First-principles data

r²SCAN predicts that SrPd3In2 in P6/mmm has a wavelength of the dip in reflectivity of 400 nm and a reflectance at the dip of 37 %.
r²SCAN predicts that Hf3Pd2Si3 in Cmcm has a mean imaginary part of the interband dielectric function from 800 to 2500 nm of 25.
r²SCAN predicts that KBa2ReO6 in P21/c has a volume of 16.3 Å3/atom.
r²SCAN gives La2Pd4ZnAs3 in P-4m2 a zinc 3d occupation number per atom of 10, a centroid of the occupied Zn 3d PDOS (EF = 0) of -7.60 eV, an arsenic 4s occupation number per atom of 1.6, a centroid of the occupied As 4s PDOS (EF = 0) of -11.67 eV, an arsenic 4p occupation number per atom of 3.7 and a centroid of the occupied As 4p PDOS (EF = 0) of -3.74 eV.
r²SCAN+rVV10 gives Rb2SrTlSb2 in Pmc21 a minimum Tl–Sb interatomic distance of 3.04 Å, a minimum Sr–Sb interatomic distance of 3.37 Å, a minimum Rb–Sb interatomic distance of 3.58 Å and a minimum Rb–Tl interatomic distance of 3.71 Å.
r²SCAN+rVV10 predicts that C17H15BrO in C2 has a mh* normal to the bc plane of 4.8 m_0, a hole mass along the b-axis of 10 m_0 and a mh* along c of 37 m_0.
r²SCAN+rVV10 gives C8H13N2O5P in Pc a bulk modulus B of 16 GPa.
r²SCAN gives Sc2TaAl9 in P4/mmm a N_3d(EF) of Sc in states/(eV·Sc atom) of 0.52, a N_5d(EF) of Ta in states/(eV·Ta atom) of 0.97 and a N_3p(EF) of Al in states/(eV·Al atom) of 0.17.
r²SCAN+rVV10 gives LiSrSb in Pnma a minimum Li–Sb interatomic distance of 2.84 Å and a minimum Li–Sr interatomic distance of 3.29 Å.
r²SCAN+rVV10 gives Rb4MnPu3S8 in R-3m a minimum Mn–S interatomic distance of 2.70 Å, a minimum Pu–S interatomic distance of 2.77 Å and a minimum Rb–S interatomic distance of 3.27 Å.
r²SCAN gives Co2Ni in C2/m a logarithmic derivative of the magnetic moment with respect to volume of 0.53 and a hydrostatic bulk modulus of 224 GPa.
r²SCAN+U gives V2O3 (vanadium sesquioxide) in P-1 a volume of 10.4 Å3/atom. Experiment gives V2O3 (R-3c) a volume of 9.86 Å³/atom (diffraction).
r²SCAN gives NaPdGaO4 in Imma a minimum Ga–O interatomic distance of 1.99 Å, a minimum Pd–O interatomic distance of 2.02 Å and a minimum Na–O interatomic distance of 2.14 Å.
r²SCAN predicts that Rh2Zn2Al7 in C2/m has a Vzz(Rh) of 2.32 ×10²¹ V/m², an EFG asymmetry parameter η at the Rh site of 0.29, a Vzz(Zn) of 3.64 ×10²¹ V/m², an EFG asymmetry parameter η at the Zn site of 0.54, an absolute value of eQV_zz/h at the zinc nucleus of 10.8 MHz and a highest Zn NQR frequency of 3.07 MHz.
r²SCAN predicts that orthorhombic lithium orthothiostannate has a bandgap pressure coefficient αP of 0.9 meV/GPa, a calculated dE_g/d ln V of -0.03 eV, a calculated volume deformation potential of the minimum direct band gap of -0.03 eV and a hydrostatic bulk modulus of 33.3 GPa.
r²SCAN+rVV10 gives Cs3SrCd2Br9 in P-3m1 a volume of 35.6 Å3/atom.
HSE06 predicts that UBiSb in P4/nmm has a calculated Eg of 0.00 eV.
r²SCAN+U predicts that BaFeCr2O8 in P-1 has a minimum Cr–O interatomic distance of 1.63 Å, a minimum Fe–O interatomic distance of 2.03 Å and a minimum Ba–O interatomic distance of 2.83 Å.
r²SCAN+rVV10 predicts that MgBi3 in Imm2 has a minimum Mg–Bi interatomic distance of 3.10 Å.
r²SCAN predicts that Sc3Ni8Al in R3m has a mean atoms-in-molecules (AIM) basin volume for Sc of 10.4 Å^3, a mean atoms-in-molecules (AIM) basin volume for Ni of 14.2 Å^3 and a mean atoms-in-molecules (AIM) basin volume for Al of 11.3 Å^3.
r²SCAN+rVV10 gives CuGaTeSe in I212121 an average net Bader charge per Cu atom of 0.31 e, an average net Bader charge per Ga atom of 0.86 e, an average net Bader charge per Te atom of -0.44 e and an average net Bader charge per Se atom of -0.73 e.
r²SCAN+rVV10 gives C24H20Br2N2O4 in P-1 a minimum C–H interatomic distance of 1.08 Å, a minimum C–N interatomic distance of 1.31 Å, a minimum C–O interatomic distance of 1.35 Å, a shortest C–C distance of 1.36 Å and a minimum C–Br interatomic distance of 1.90 Å.
r²SCAN+U predicts that Sr3FeSbO7 in I4mm has a net spin moment of 0.00 μB/atom.
r²SCAN+rVV10 gives BaHoAgSe3 in Cmcm a minimum Ag–Se interatomic distance of 2.60 Å, a minimum Ho–Se interatomic distance of 2.88 Å and a minimum Ba–Se interatomic distance of 3.22 Å.
r²SCAN gives Co4RhPd in F-43m a formation enthalpy of 0.00 eV/atom.
r²SCAN gives NaBa3TaO6 in R-3c an electron density-of-states effective mass of 2.3 m_0, an effective density of states at the conduction band edge at 300 K of 8.6e+19 per cm³, an E_CB2 − E_CB1 of 0.44 eV, an effective hole mass of 4.8 m_0, a hole density-of-states effective mass of 11 m_0 and a hole effective density of states (Nv) at 300 K of 9.3e+20 per cm³.
r²SCAN predicts that Hf5NiSn3 in P63/mcm has a mean atoms-in-molecules (AIM) basin volume for Hf of 16.2 Å^3, a mean atoms-in-molecules (AIM) basin volume for Ni of 18.0 Å^3 and a mean atoms-in-molecules (AIM) basin volume for Sn of 27.8 Å^3.
HSE06 gives Na2TlFeO4 in P2/m a maximum absolute local magnetic moment on Fe (atomic-sphere integration) of 4.08 Bohr magnetons and a maximum absolute local magnetic moment on O (atomic-sphere integration) of 0.20 Bohr magnetons.
r²SCAN predicts that Dy3Ni6Ga2 in Im-3m has a reflectance (λ = 450 nm) of 51 %, a reflectance (λ = 550 nm) of 66 %, a reflectance (λ = 633 nm) of 70 % and a reflectance (λ = 650 nm) of 71 %.
r²SCAN gives Cu2PdSi in Cmcm a colour parameter L* of 82, a CIELAB a* (+ red, − green) of 1, a colour coordinate b* of 8 and a C* of 8.
r²SCAN predicts that MoRhPt2 in I-4m2 has an elastic stiffness constant C11 of 399 GPa, an elastic stiffness constant C12 of 247 GPa, an elastic stiffness constant C13 of 231 GPa, an elastic stiffness constant C33 of 414 GPa, an elastic stiffness constant C44 of 168 GPa and an elastic stiffness constant C66 of 178 GPa.
r²SCAN+rVV10 gives GeSbS in C2/m an average net Bader charge per Ge atom of 0.62 e, an average net Bader charge per Sb atom of 0.17 e and an average net Bader charge per S atom of -0.79 e.